monoclinic SnBeAsP [No. 9] | r2SCAN meta-GGA | cell volume per atom: 21.0 Å³ per atom
α-Ta₂C [No. 164] | r2SCAN meta-GGA | cell volume per atom: 13.8 Å³ per atom [expt.: volume 13.77 Å³/atom (293 K, diffraction)]
Sr₀.₀₂₉Hg₀.₉₇₁Se [No. 216], random-alloy phase | r2SCAN+rVV10 | cell volume per atom: 29.3 Å³ per atom
Sr2P [P-3m1] | r2SCAN+rVV10 | cell volume per atom: 42.5 Å³ per atom
monoclinic Fe₂YO₄ [No. 12] | r2SCAN+U | cell volume per atom: 12.6 Å³ per atom
Fe₀.₃₇₅Pb₀.₆₂₅S [No. 225], random-alloy phase | r2SCAN+rVV10 (remark: The cell didn't keep the structure that is given, since its atoms moved up to 1.3 Å from their sites and it was strained by 6%, so its values are those of a distorted form) | cell volume per atom: 23.5 Å³ per atom
monoclinic TiSbSe₄ [No. 12] | r2SCAN+rVV10 | cell volume per atom: 24.8 Å³ per atom
PbGa2ZrCl8 [P2/m] | r2SCAN+rVV10 | cell volume per atom: 29.6 Å³ per atom
FeTi₀.₅Si₀.₅ [No. 221], random-alloy phase | r2SCAN meta-GGA | cell volume per atom: 11.3 Å³ per atom
rhombohedral Al₂Ti₅C₃ [No. 166] | r2SCAN meta-GGA | cell volume per atom: 13.2 Å³ per atom
orthorhombic SnZrS₄ [No. 31] | r2SCAN+rVV10 | cell volume per atom: 23.3 Å³ per atom
SrIr₁.₅Rh₀.₅ [No. 227], random-alloy phase | r2SCAN meta-GGA | cell volume per atom: 19.1 Å³ per atom